Calculated properties

HSE run on ZrNiSn half-Heusler finished: calculated minimum vertical gap between the valence and conduction bands = 1.23 eV, calculated E_gap with SO coupling = 0.59 eV, ρ = 7.88 g/cm3, E_compound − E_competing phases = -190 meV per atom; vs experiment: smallest direct gap 1.0 eV (half-Heusler, single crystal, optical reflectivity with Kramers-Kronig analysis), band gap 0.45 eV (half-Heusler, single crystal, optical reflectivity with Kramers-Kronig analysis), density 7.81 g/cm³ (MgAgAs type, X-ray density, X-ray powder diffraction)
HSEsol run on Ba3PtO4 (Cmm2) finished: calculated minimum vertical gap between the valence and conduction bands = 1.22 eV, calculated E_gap with SO coupling = 1.09 eV, ρ = 7.73 g/cm3, E_compound − E_competing phases = 46 meV per atom
HSE run on InMo(PO4)3 (R-3) finished: calculated minimum vertical gap between the valence and conduction bands = 3.04 eV
HSE06+D3 run on In3GaN4 (Pmn2_1) finished: calculated minimum vertical gap between the valence and conduction bands = 1.27 eV, calculated E_gap with SO coupling = 1.27 eV, ρ = 6.98 g/cm3, E_compound − E_competing phases = 21 meV per atom
HSE run on Zn2Be3Ge2Si3N10 (Pmc2_1) finished: calculated minimum vertical gap between the valence and conduction bands = 4.45 eV, ρ = 4.65 g/cm3, E_compound − E_competing phases = 51 meV per atom
HSE run on LaAgO2 (R-3m) finished: calculated minimum vertical gap between the valence and conduction bands = 4.29 eV, ρ = 5.96 g/cm3
HSE06+D3 run on In2S3 (Cc) finished: calculated minimum vertical gap between the valence and conduction bands = 2.17 eV, ρ = 4.33 g/cm3; vs experiment: In2S3 (I41/amd): density 4.63 g/cm³; In2S3 (β, I41/amd): smallest direct gap 2.0 eV (300 K, optical)
HSE run on CuV2O6 (P-1) finished: calculated minimum vertical gap between the valence and conduction bands = 3.79 eV, ρ = 3.67 g/cm3, E_compound − E_competing phases = 2 meV per atom